Compound  Symmetry  Case  experiment  Method  Remark  Result
Sr3V2O8  R-3m  Hf substituting for V, 1 in 4  undoped Sr3V2O8 (rhombohedral, R-3m): optical gap = 3.85 eV (fundamental absorption boundary, optical absorption)  DFT-HSE06  -  computed largest gap near E_F 4.180 eV; M_tot per cell 1 μ_B; largest on-site spin moment 0.266 μ_B
NaGaBr4  Pnma  -  -  r²SCAN+D3(BJ)-ATM  -  computed largest gap near E_F 4.104 eV; computed highest occupied to lowest unoccupied eigenvalue gap 4.104 eV
Ga3Al2BAs6  P3m1, trigonal  mercury on the aluminum site (Hg_Al) (site 1 of 2), 1 in 6  -  DFT-HSE06  -  computed largest gap near E_F 0.493 eV; computed highest occupied to lowest unoccupied eigenvalue gap 0.000 eV
ordered Cd0.5Zn0.5Se0.25Te0.75  P-4m2, tetragonal  gallium on the cadmium site (Ga_Cd), 1 in 8  -  optPBE-vdW  -  computed largest gap near E_F 0.321 eV; computed highest occupied to lowest unoccupied eigenvalue gap 0.000 eV
zircon-type scandium orthovanadate  I41/amd, tetragonal  platinum on the scandium site (Pt_Sc), 1 in 6  undoped ScVO4 (I41/amd): optical gap = 3.49 eV (77 K, lowest band of the luminescence excitation spectrum)  PBEsol0  -  computed largest gap near E_F 3.140 eV; computed highest occupied to lowest unoccupied eigenvalue gap 3.140 eV; M_tot per cell 1 μ_B; largest on-site spin moment 0.581 μ_B
Te4O9  R-3, rhombohedral  aluminum on the tellurium site (Al_Te) (6-fold site), 1 in 8  -  r²SCAN+rVV10  -  computed largest gap near E_F 1.502 eV; computed highest occupied to lowest unoccupied eigenvalue gap 0.285 eV
HgNO3I  Pnma, orthorhombic  neutral interstitial lithium (Li_i), 48-atom cell  -  HSE06+D3(BJ)  doubtful: a missing or small moment may come from starting with too little spin, or none  computed largest gap near E_F 2.764 eV; computed highest occupied to lowest unoccupied eigenvalue gap 0.000 eV
Li10Ga2SeS7  Pm  far pair  -  DFT-PBEsol  -  computed largest gap near E_F 2.610 eV; computed highest occupied to lowest unoccupied eigenvalue gap 2.610 eV
ordered In0.125Ga0.875P  I-4m2, tetragonal  germanium on the phosphorus site (Ge_P) (next to 4 Ga), 1 in 16  -  DD-PBE0  -  computed largest gap near E_F 1.252 eV; computed highest occupied to lowest unoccupied eigenvalue gap 0.000 eV; largest on-site spin moment 0.175 μ_B
CdBr2 (cadmium dibromide)  -  thallium on the cadmium site (Tl_Cd) in a sheet, 1 in 12  -  DFT-r2SCAN  -  computed largest gap near E_F 2.329 eV; computed highest occupied to lowest unoccupied eigenvalue gap 0.368 eV
RbCaF3 (rubidium calcium trifluoride)  P4/mbm, tetragonal  cesium on the rubidium site (Cs_Rb), 1 in 6  undoped RbCaF3 (Pm-3m): band gap = 10.9 eV  HISS+SOC  -  computed largest gap near E_F 9.921 eV; computed highest occupied to lowest unoccupied eigenvalue gap 9.921 eV
wurtzite gallium mononitride  P63mc, hexagonal  platinum on the gallium site (Pt_Ga), 1 in 18  undoped GaN (2H, P63mc): band gap = 3.4 eV  DFT-HSE06  -  computed largest gap near E_F 1.733 eV; computed highest occupied to lowest unoccupied eigenvalue gap 1.733 eV; M_tot per cell 3 μ_B; largest on-site spin moment 1.248 μ_B
HfO2 (hafnium(IV) oxide)  P42/nmc, tetragonal  bismuth on the hafnium site (Bi_Hf), 1 in 16  undoped HfO2 (monoclinic, P21/c): band gap = 5.7 eV  DSH  -  computed largest gap near E_F 3.648 eV; computed highest occupied to lowest unoccupied eigenvalue gap 2.037 eV; M_tot per cell 1 μ_B; largest on-site spin moment 0.171 μ_B
rubidium nickel fluoride (Rb2NiF5)  P4/mmm, tetragonal  -  -  HISS  -  computed largest gap near E_F 3.783 eV; computed highest occupied to lowest unoccupied eigenvalue gap 3.783 eV; largest on-site spin moment 0.914 μ_B
lead tin selenide (Pb3SnSe4)  Pmn21, orthorhombic  neutral vacant selenium site (Va_Se) (site 3 of 3), 32-atom cell  -  HSE12s  -  computed largest gap near E_F 0.544 eV; computed highest occupied to lowest unoccupied eigenvalue gap 0.544 eV
ordered InP0.75As0.25  P-4m2, tetragonal  neutral vacant arsenic site (Va_As), 32-atom cell  -  DFT-HSE06  -  computed largest gap near E_F 0.924 eV; computed highest occupied to lowest unoccupied eigenvalue gap 0.000 eV
cesium iron molybdenum oxide (CsFeMo2O8)  P-3, trigonal  neutral iron on the molybdenum site (Fe_Mo), 36-atom cell  -  DFT-HSE06  not the ground state  computed largest gap near E_F 3.177 eV; computed highest occupied to lowest unoccupied eigenvalue gap 3.177 eV; M_tot per cell 17 μ_B; largest on-site spin moment 4.177 μ_B
BeV2O6  C2  neutral V interstitial, 36-atom cell  -  DFT-HSE06  -  computed largest gap near E_F 2.292 eV; computed highest occupied to lowest unoccupied eigenvalue gap 2.292 eV; M_tot per cell 5 μ_B
CaB2O4  P1  neutral O vacancy (site 4 of 4), 28-atom cell  -  vdW-DF3-opt2  -  computed largest gap near E_F 3.615 eV; computed highest occupied to lowest unoccupied eigenvalue gap 3.615 eV
α-tungstia  P4/nmm, tetragonal  -  WO3 (phase not stated): band gap = 2.8 eV (orthorhombic)  DFT-PBEsol  -  computed largest gap near E_F 0.565 eV; computed highest occupied to lowest unoccupied eigenvalue gap 0.565 eV
ordered AuBr0.5I0.5  -  two-dimensional crystal  -  DFT-r2SCAN  -  computed largest gap near E_F 2.197 eV; computed highest occupied to lowest unoccupied eigenvalue gap 2.197 eV
cesium aluminum selenide (CsAlSe2)  Ama2, orthorhombic  -  -  r²SCAN+rVV10  -  computed largest gap near E_F 3.230 eV; computed highest occupied to lowest unoccupied eigenvalue gap 3.230 eV
antiferrodistortive strontium titanium trioxide  -  carbon on the oxygen site (C_O) (4-fold site), 1 in 24  undoped SrTiO3 (I4/mcm): band gap = 3.2 eV (single crystal, 4.2 K, spectroscopic ellipsometry)  DFT-PBEsol  -  computed largest gap near E_F 0.718 eV; computed highest occupied to lowest unoccupied eigenvalue gap 0.718 eV
Cd4GeSe6  Cc, monoclinic  -  band gap = 1.77 eV (single crystal, direct, photocurrent quantum yield spectra)  HISS  -  computed largest gap near E_F 2.088 eV; computed highest occupied to lowest unoccupied eigenvalue gap 2.088 eV
Pb5Sn3SeTe7  Cm, monoclinic  -  -  DFT-HSE06  -  computed largest gap near E_F 0.758 eV; computed highest occupied to lowest unoccupied eigenvalue gap 0.758 eV
Ag2Bi2O2SSe  P4mm, tetragonal  -  -  BEEF-vdW  -  computed largest gap near E_F 0.606 eV; computed highest occupied to lowest unoccupied eigenvalue gap 0.606 eV
CsGeBiBr6  P312, trigonal  sulfur on the bromine site (S_Br), 1 in 18  -  B3PW91  -  computed largest gap near E_F 2.025 eV; computed highest occupied to lowest unoccupied eigenvalue gap 1.487 eV; M_tot per cell 1 μ_B; largest on-site spin moment 0.265 μ_B
Pb6STe5  P-1, triclinic  -  -  HISS  -  computed largest gap near E_F 1.243 eV; computed highest occupied to lowest unoccupied eigenvalue gap 1.243 eV
barium tin sulfide (Ba3SnS4)  Pmm2, orthorhombic  neutral sulfur on the tin site (S_Sn), 32-atom cell  -  DFT-HSE06  -  computed largest gap near E_F 2.279 eV; computed highest occupied to lowest unoccupied eigenvalue gap 2.279 eV
GeSi2  P63/mmc, hexagonal  phosphorus on the silicon site (P_Si) (next to 4 Si), 1 in 24  -  DFT-HSE06  -  computed largest gap near E_F 0.289 eV; computed highest occupied to lowest unoccupied eigenvalue gap 0.000 eV; M_tot per cell 1 μ_B; largest on-site spin moment 0.040 μ_B
cubic double perovskite strontium aluminum tantalate  -  rhenium on the tantalum site (Re_Ta), 1 in 4  -  revTPSS  -  computed largest gap near E_F 1.753 eV; computed highest occupied to lowest unoccupied eigenvalue gap 0.000 eV
ordered Cd0.125Hg0.375Zn0.5Te  Pmm2, orthorhombic  neutral vacant tellurium site (Va_Te) (next to 1 Cd, 2 Hg and 1 Zn), 32-atom cell  -  DFT-HSE06  -  computed largest gap near E_F 0.599 eV; computed highest occupied to lowest unoccupied eigenvalue gap 0.599 eV